Calculated properties

Q: What does r²SCAN+rVV10 give for Cs2TcBr5Cl (space group I4mm)?
A: The volume is 33 Å³ per atom.

Q: What does r²SCAN+rVV10 give for C₁₄H₂₂CoN₄O₁₂ (space group P-1)?
A: The volume is 9 Å³ per atom.

Q: What does r²SCAN+U give for CaGaNpCl₆ (space group P-31c)?
A: The volume is 31 Å³ per atom.

Q: What does r²SCAN+rVV10 give for C10H10Cl2N2Si (space group P-1)?
A: The volume is 11 Å³ per atom.

Q: What does r²SCAN give for TlLu(CO₃)₂ (space group C2/c)?
A: The volume is 14 Å³ per atom.

Q: What does r²SCAN+rVV10 give for Ag₆BiBr₁₂ (space group R-3)?
A: The volume is 33 Å³ per atom.

Task: estimate the r²SCAN+rVV10 result for CsRb2Cd2Cl7 (space group I4/mmm).
Answer: volume 30 Å³ per atom

Task: estimate the r²SCAN result for MnPd₅Au₂ (space group I4/mmm).
Answer: volume 16 Å³ per atom

Task: estimate the r²SCAN result for Pd2Se3 (space group Pbcn).
Answer: volume 20 Å³ per atom

Q: What does r²SCAN+rVV10 give for Ta2TeS3 (space group Imm2)?
A: The volume is 22 Å³ per atom.

Task: estimate the r²SCAN result for K₂TlAlO₄ (space group I-4).
Answer: volume 16 Å³ per atom

Task: estimate the r²SCAN result for LaMnS3 (space group Pnma).
Answer: volume 20 Å³ per atom

Q: What does r²SCAN+rVV10 give for C9H13ClNO2P (space group P-1)?
A: The volume is 10 Å³ per atom.

Q: What does r²SCAN+U+rVV10 give for C10H14MnO12 (space group C2/c)?
A: The volume is 9 Å³ per atom.

Task: estimate the r²SCAN result for orthorhombic Cu₄SnS₄.
Answer: volume 18 Å³ per atom
Experimentally, Cu4SnS4 (P21/c) has a volume of 18.66 Å³/atom (170 K, diffraction).

Task: estimate the r²SCAN result for Na₂FeN₂ (space group Ibam).
Answer: volume 13 Å³ per atom

Task: estimate the r²SCAN result for MoFeGa (space group P-62m).
Answer: volume 14 Å³ per atom

Task: estimate the r²SCAN+rVV10 result for CsLa₂CuTeS₃ (space group Cmcm).
Answer: volume 29 Å³ per atom

Task: estimate the r²SCAN result for Ag2ZnO2 (space group P43212).
Answer: volume 14 Å³ per atom

Q: What does r²SCAN give for ZnB₂S₄O₁₆ (space group P2₁/c)?
A: The volume is 12 Å³ per atom.

Task: estimate the r²SCAN result for ordered Hf₀.₇₅Zr₀.₂₅Sb₀.₅P₀.₅ (space group P3m1).
Answer: volume 21 Å³ per atom

Task: estimate the r²SCAN+U+rVV10 result for Hg₃CrSe₂F₆ (space group P-3m1).
Answer: volume 18 Å³ per atom

Task: estimate the r²SCAN result for Cu₃Te₂ (space group P4mm).
Answer: volume 20 Å³ per atom

Q: What does r²SCAN give for SrIrIn₅ (space group P4/mmm)?
A: The volume is 24 Å³ per atom.